| compound | space group | method | volume [Å³/atom] | experimental value |
|---|---|---|---|---|
| BaLiSb | P63/mmc, No. 194 | r2SCAN meta-GGA | 32.1 | volume = 31.22 Å³/atom (293 K, diffraction) |